Calculated properties

## NbWS4 (R-3m), 2 + 2 superlattice
r²SCAN+D3(BJ) results
density of states within about 0.4 eV of the Fermi level: 0.438 states/eV per atom

## tetragonal Th2CuAgP2O2 (P-4m2, #115)
SevenNet-l3i5 (machine-learned potential) results
highest zone-centre vibration of the computed cell: 413.3 cm⁻¹

## ZrCoGe (Pnma)
MS-B86bl results
remark: doubtful: it includes the strain energy of another functional's geometry
formation energy: -0.76 eV/atom

## tetragonal Zr8NiPtGa2 (P422, #89)
DFT (PBEsol) results
density of states within about 0.4 eV of the Fermi level: 1.209 states/eV per atom

## hexagonal ScInTe2 (P-6m2, #187), superlattice with a 4 + 4 repeat
PET-OMat-S (machine-learned potential) results
volume: 30.4 Å³/atom

## rock-salt magnesium selenide
DFT (PBEsol) results
calculated band gap: 1.78 eV
measured: MgSe (zinc blende, F-43m): band gap = 4.05 eV (300 K)

## cubic MgTiIrZn (F-43m, #216)
DFT-LDA results
bulk modulus: 159 GPa

## hexagonal GdDyH6 (P-6m2, #187), superlattice with a 1 + 1 repeat
DFT (PBEsol) results
magnetic moment: 1.47 μB/atom

## post-perovskite calcium iridate
HSEsol results
calculated band gap: 0.00 eV
measured: band gap = 0.34 eV (post-perovskite, resistivity)

## orthorhombic Ta2Mo3W3 (Pmmn, #59), superlattice with a 2 + 2 repeat
DFT (PBEsol) results
volume: 15.9 Å³/atom

## Co4Ni (Immm)
DFT (PBEsol) results
formation energy: 0.01 eV/atom

## chalcopyrite copper gallium telluride
DFT-LDA results
remark: doubtful: it includes the strain energy of another functional's geometry
formation energy: -0.14 eV/atom
measured: formation enthalpy = -168.2 kJ/mol, or -0.4358 eV/atom

## trigonal Ni4CuAu (P-3m1, #164), superlattice with a 1 + 1 repeat
DFT-LDA results
magnetic moment: 0.32 μB/atom

## trigonal Na2Cu2BrClI2 (P3m1, #156), superlattice with a 1 + 1 repeat
r2SCAN meta-GGA results
formation energy: -1.06 eV/atom

## tetragonal WMoRuRh (P4mm, #99), superlattice with a 1 + 1 repeat
PET-OMat-S (machine-learned potential) results
elastic Debye temperature: 417.6 K

## TaCo4Cu (F-43m)
DFT (PBEsol) results
remark: doubtful: two programs disagree under PBEsol
extinction coefficient at 589 nm: 3.715
extinction coefficient at 193 nm: 2.466